crystal & symmetry & system & theory & remark & result & measured \\
\hline
Mn2Ru4SiGe & P4/mmm & - & DFT-r2SCAN & - & density of states within about 0.2 eV of the Fermi energy 0.544 states/eV per atom; spin polarisation of the electronic states near the Fermi level 90.30 %; arithmetic mean of the Voigt and Reuss shear moduli 135.0 GPa; polycrystalline Young's modulus (Hill) 342.9 GPa; elastic tensor component C11 439.4 GPa; elastic tensor component C12 132.9 GPa & - \\
CdN2Si & I-42d, no. 122 & (001) in-plane biaxial strain of +2.4%, no out-of-plane cell relaxation & DFT-HSE06 & - & effective mass of electrons 0.31 m_e & - \\
HfSSe & P63mc, no. 186 & - & DFT (LDA) & - & effective mass of electrons 0.45 m_e & - \\
Cl2SSb2SeZn & Cm, no. 8 & - & DFT-HSE06 & - & optical absorption threshold at 10 per micron 2.752 eV; optical reflectance for 589 nm light 29.64 %; n(589 nm) 3.388; extinction coefficient κ (λ = 589 nm) 0.072; n(193 nm) 1.673; extinction coefficient κ (λ = 193 nm) 2.100 & - \\
CuFO2 & C2221, no. 20 & (001) in-plane biaxial strain of -3%, no out-of-plane cell relaxation & HSE06+D3(BJ) & doubtful & computed direct gap Eg,dir 0.883 eV & - \\
tungsten gallium carbide W2GaC & P63/mmc, no. 194 & - & SCAN & doubtful: it includes the strain energy of another functional's geometry & E_f 0.17 eV/atom & - \\
MoAg2Co intermetallic & Cmcm, no. 63 & - & MACE-MPA-0 (machine-learned potential) & - & lowest optical phonon frequency at Γ (imaginary shown as negative) -57.67 cm⁻¹ & - \\
B5AlN4P2 & R3 & - & DFT-PBEsol & - & effective mass of electrons 0.78 m_e & - \\
Al2PAs & R-3m & - & DFT (LDA) & doubtful: it includes the strain energy of another functional's geometry & E_f -0.24 eV/atom & - \\
tantalum nitride Ta8N & P42/mnm, no. 136 & - & DFT-HSE06 & - & E_f -0.36 eV/atom & - \\
strontium copper nickel phosphide SrCuNiP2 & F222, no. 22 & I-4m2-ordered & PET-OMat-S (machine-learned potential) & - & volume per atom 16.0 Å3/atom & - \\
zirconium molybdenum carbide Zr2MoC2 & P4/mbm, no. 127 & - & DFT-PBEsol & - & volume per atom 12.6 Å3/atom & - \\
ordered LaIr2Ge0.5Si1.5 & P-4m2, no. 115 & under biaxial strain of -3.6% in the (001) plane & DFT-r2SCAN & - & volume per atom 17.3 Å3/atom & - \\
ordered Ta0.75Nb0.25Ru & I4/mmm, no. 139 & +0.8% strain applied along the [110] axis & DFT-r2SCAN & - & mean transverse strain ε_trans -0.220 % & - \\
CNiO5 & P1, no. 1 & udud magnetic order & rVV10 & - & mean nearest-neighbour distance 1.373 Å & - \\
O2Pr2S & P-3m1, no. 164 & under biaxial strain of +1% in the (11-20) plane & PBEsol+U+SOC & - & computed band gap 2.46 eV & - \\
calcium copper oxide CaCu3O4 & Cmmm, no. 65 & -1.5% strain applied along the [010] axis & r2SCAN+D3(BJ) & - & largest local magnetic moment (spin contribution) 0.571 μB & - \\
Cd3Sn2Se2Te3 & C2/m & +0.75% biaxial strain in the (001) plane & HISS & - & density of states within about 0.2 eV of the Fermi energy 0.027 states/eV per atom & - \\
niobium arsenide NbAs & I41md, no. 109 & +2.25% shear, axes [001] and [110] & DFT (LDA) & - & computed band gap 0.00 eV & unstrained NbAs (I41md): band gap 0 eV (metallic, no gap) \\
Sr3LiPd3 intermetallic & Cmcm, no. 63 & - & DFT-HSE06 & - & volume per atom 25.8 Å3/atom & - \\
Mg3Pt2Al4 intermetallic & C2/m, no. 12 & - & SevenNet-0 (machine-learned potential) & without LO-TO splitting & highest optical phonon frequency at Γ 303 cm⁻¹ & - \\
Ge5SnSe4Te2 & Pmm2 & - & PET-OMAD-S (machine-learned potential) & - & E_f -0.05 eV/atom & - \\
IrCo7 intermetallic & Fm-3m, no. 225 & - & DFT-r2SCAN & - & volume per atom 11.5 Å3/atom & - \\
C2O4Pb & C2/c, no. 15 & under biaxial strain of +1.6% in the (010) plane & DFT-HSE06 & - & computed band gap 4.34 eV & - \\
tungsten titanium carbide W2Ti3C5 & R-3m, no. 166 & - & PET-OMat-S (machine-learned potential) & - & E_f -0.49 eV/atom & - \\
CoSnF6 & I4/m & spins alternating (001) planes & vdW-DF-cx & doubtful: it includes the strain energy of another functional's geometry & ΔE vs. the FM-initialized calculation -6.94 meV per Co atom & - \\
La6TiNbBi10 intermetallic & P-31m, no. 162 & (0001) in-plane biaxial strain of +1%, no out-of-plane cell relaxation & DFT-r2SCAN & - & mean nearest-neighbour distance 3.143 Å; shortest center-to-vertex distance in the Bi coordination polyhedron 2.970 Å; first-shell Bi bond distance (max.) 3.672 Å & - \\
RhLi7 intermetallic & Fm-3m, no. 225 & +2.25% shear, axes [001] and [110] & optB88-vdW & - & density of states within about 0.2 eV of the Fermi energy 0.392 states/eV per atom; E(ε) − E(0) 0.627 meV per atom; shearing stress 0.560 GPa & - \\
silver nickel indium antimonide AgNi2InSb & P3m1, no. 156 & - & PBEsol+DMFT & - & maximum PM-phase persistent d-shell moment 0.050 μB; max. d-shell μ_inst 0.951 μB; quasiparticle mass enhancement 1.233 & - \\
AsInPSb & R3m, no. 160 & under 4 GPa pressure & SCAN & - & density of states within about 0.2 eV of the Fermi energy 0.214 states/eV per atom; mean Fermi velocity ⟨vF⟩ 5.741 10⁵ m/s & - \\
ordered CeSeBr0.5Cl0.5 & P-4m2, no. 115 & -2% strain applied along the [001] axis & DFT-PBEsol & - & net spin moment 0.32 μB/atom & - \\
NbCoGe & Pnma & +0.75% uniaxial strain along [001] & DFT-r2SCAN & - & first-shell Co bond distance (max.) 2.986 Å; mean transverse strain ε_trans -0.234 % & - \\